Computed values

When Co₄Ni₃ (space group Immm, orthorhombic) is calculated with DFT-PBEsol, the ΔE_f is 0.00 eV per atom. When Pd3Se2 (space group Cmcm) is calculated with DFT-r2SCAN, the ΔE_f is -0.26 eV per atom. We ran PBEsol+D3(BJ) on SrCa₂Zn₂ (space group Cmmm, orthorhombic) (remark: doubtful: it includes the strain energy of another functional's geometry) and found that its ΔE_f is -0.13 eV per atom. When Mg₄NiRhCo₂Sb₄ (space group I222, orthorhombic) is calculated with MACE-MPA-0 (machine-learned potential), the ΔE_f is -0.33 eV per atom. When SbSe2 (space group C2/m) is calculated with rev-vdW-DF2, the ΔE_f is -0.22 eV per atom. We ran WC on InGa₃Se₄Te₂ (space group Cm, monoclinic) (remark: doubtful: it includes the strain energy of another functional's geometry) and found that its ΔE_f is -0.42 eV per atom. When Mo₃S₅Te (space group Cm, monoclinic) is calculated with MACE-MPA-0+D3(BJ) (machine-learned potential), the ΔE_f is -0.84 eV per atom. When SrCa₂Au₃ (space group P4/mmm, tetragonal) is calculated with DFT-r2SCAN, the ΔE_f is -0.80 eV per atom. When TaNb₂Si₂Ge₄ (space group P1, triclinic) is calculated with DFT-PBEsol, the ΔE_f is -0.47 eV per atom. We ran r2SCAN-L on AuBe5-type UNi₅ (remark: doubtful: it includes the strain energy of another functional's geometry) and found that its ΔE_f is -0.25 eV per atom. Measurements on it find a formation enthalpy of -237.2 kJ/mol, or -0.4098 eV/atom (295 K, solution calorimetry in liquid aluminium). When TaMn₄Al₃ (space group P4/mmm, tetragonal) is calculated with r2SCAN+rVV10, the ΔE_f is -0.25 eV per atom. We ran DFT-r2SCAN on Nb₃Mo₂CrN₆ (space group C2/m, monoclinic) (remark: not the ground state; doubtful: it includes the strain energy of another functional's geometry) and found that its ΔE_f is -0.81 eV per atom. We ran WC on ZrGe5N8 (space group I-4) (remark: doubtful: it includes the strain energy of another functional's geometry) and found that its ΔE_f is -0.24 eV per atom. We ran DFT-r2SCAN on Cd₂Ge₂P₃As (space group C2, monoclinic) and found that its ΔE_f is -0.16 eV per atom. When BaPt₂In (space group P6₃/mmc, hexagonal) is calculated with MACE-MPA-0 (machine-learned potential), the ΔE_f is -0.66 eV per atom. When MnCo₃ (space group P6̄m2, hexagonal) is calculated with DFT-PBEsol (remark: doubtful), the ΔE_f is 0.01 eV per atom. We ran DFT-r2SCAN on Mn₃FeBC₃ (space group Pm, monoclinic) and found that its ΔE_f is 0.06 eV per atom. We ran DFT (LDA) on LaYGeSe (space group R3m, rhombohedral) (remark: doubtful: it includes the strain energy of another functional's geometry) and found that its ΔE_f is -1.43 eV per atom. When Sc₅GeS₅ (space group C2/m, monoclinic) is calculated with DFT-HSE06 (remark: doubtful: it includes the strain energy of another functional's geometry), the ΔE_f is -1.94 eV per atom. We ran DFT-PBEsol on Mg₂Ni₃In (space group P6₃/mmc, hexagonal) and found that its ΔE_f is -0.18 eV per atom. When ScZr₈ (space group I4/mmm, tetragonal) is calculated with MACE-MPA-0 (machine-learned potential), the ΔE_f is 0.03 eV per atom. When AlGaSiO₅ (space group Cmc2₁, orthorhombic) is calculated with r2SCAN+D4 (remark: doubtful: it includes the strain energy of another functional's geometry), the ΔE_f is -2.75 eV per atom. When Y₃Ag₂Al₇ (space group R3̄m, rhombohedral) is calculated with rev-vdW-DF2 (remark: doubtful: it includes the strain energy of another functional's geometry), the ΔE_f is -0.49 eV per atom. When CdIrSn2 (space group Cmcm) is calculated with DFT-r2SCAN, the ΔE_f is -0.17 eV per atom.